crystal	symmetry	case	functional	remark	result	observed
AgNO2	Imm2	sheet, 3 layers	LAK	-	ionization energy 6.7 eV	-
tantalum niobium carbide Ta2NbC3	P-3m1, No. 164	(10-10)-oriented surface, 10.8 Å film	PET-OMAD-S (machine-learned potential)	-	surface energy 3.6 J/m2	-
ordered Si0.5Ge2.5N4	Pm, No. 6	neutral missing Ge atom (site 1 of 5), 28-atom cell	GGA-PBEsol	-	mean outward shift of the defect site's first shell of neighbours 0.010 Å; largest shift of a host atom 0.216 Å	-
(110) face-centered cubic palladium surface	-	11.0 Å film	GGA-PBEsol	-	work function 4.9 eV	work function = 5.2 eV ((110) face)
indium aluminum sulfide InAlS3	R-3, No. 148	Ga dopant on an Al site, 1 in 6	GGA-PBE	-	calculated gap between filled and empty levels 1.048 eV	-
tungsten molybdenum silicide W2MoSi6	C222, No. 21	(001)-oriented surface, 13.2 Å film	HSEsol	-	calculated band gap 0.0 eV	-
SnPtTe4	P2/m	-	rev-vdW-DF2	-	lattice constant a 5.514 Å; lattice constant b 4.164 Å; lattice constant c 7.295 Å	-
cinnabar-type mercury monoxide	-	neutral H at an interstitial site, 24-atom cell, O-rich	r2SCAN+rVV10	doubtful: it includes the strain energy of another functional's geometry	defect formation energy -0.1 eV	-